Calculated properties

compound, symmetry, case, measured, theory, remark, volume per atom [Å³ per atom]
Hf2Pt2S3Se5, P3m1, +2% uniaxial strain along [1-100], -, PET-MAD-S 1.6+D3(BJ) (machine-learned potential), -, 22.3
Pt2S2Se4Ti, P3m1, under 1.5 GPa pressure, -, GFN1-xTB (tight binding), doubtful: it relaxed to a cell whose proportions differ from the given one's by over 8%, 17.6
Ca2CrP3, P-1, (001) plane strained biaxially by -1%, -, PET-OMAD-S (machine-learned potential), -, 18.7
C2CrLa, Amm2, -, -, DFT-PBEsol, -, 14.1
C15H10O2, P-1, -, "volume = 9.78 Å³/atom (296 K, diffraction)", BEEF-vdW, -, 10.5
CSr3, Cmme, under 0.5 GPa pressure, -, DFT-PBEsol, -, 33.4
Pt5SSe8Te, P3m1, (0001) plane strained biaxially by +1.5%, -, rev-vdW-DF2, -, 20.8
C3V2Zr2, C2/m, -, -, DFT-PBEsol, -, 12.2
Cd4HgSe3Te2, Cm, (100) plane strained biaxially by -1.5%, -, DFT-PBEsol, -, 30.2
Hg5MgSe6, R32, -, -, LAK, -, 30.9
Sr3Mg2Ag2As4, P-3m1, -, -, rSCAN, -, 25.1
SnSe, P21/m, -1% uniaxial strain along [100], unstrained SnSe (Fm-3m): volume = 27.27 Å³/atom (diffraction), rVV10, -, 28.3